Simulation summary

Formula; Symmetry; Case; Theory; Remark; Result; experiment
Hg2PbI6; R3m, no. 160; on the lattice of PbCd2I6; DFT-LDA; -; calculated smallest direct gap 1.513 eV; -
CdRbF3; Pm-3m, no. 221; -1.5% biaxial strain in the (110) plane; GGA-PBE; doubtful; hole mass (harmonic mean over directions) 0.994 m_e; -
Ir6GeSi2; P-6; -; PET-OMAD-S (machine-learned potential); -; volume 14.1 Å³ per atom; -
CaNi2As2; I4/mmm; -; GGA-PBEsol; -; "density of states within about 0.2 eV of the Fermi level 0.489 states/eV per atom; Drude plasma energy (mean over directions) 4.822 eV; Drude plasma energy (in the basal plane) 4.246 eV; Drude plasma energy (along c) 5.806 eV; resistivity times mean free path, ρλ (mean over directions) 12.01 10⁻¹⁶ Ω m²; resistivity times mean free path, ρλ (in the basal plane) 14.61 10⁻¹⁶ Ω m²"; plasma energy 4.34 eV (single crystal, in the basal plane, 300 K, ab-plane reflectance)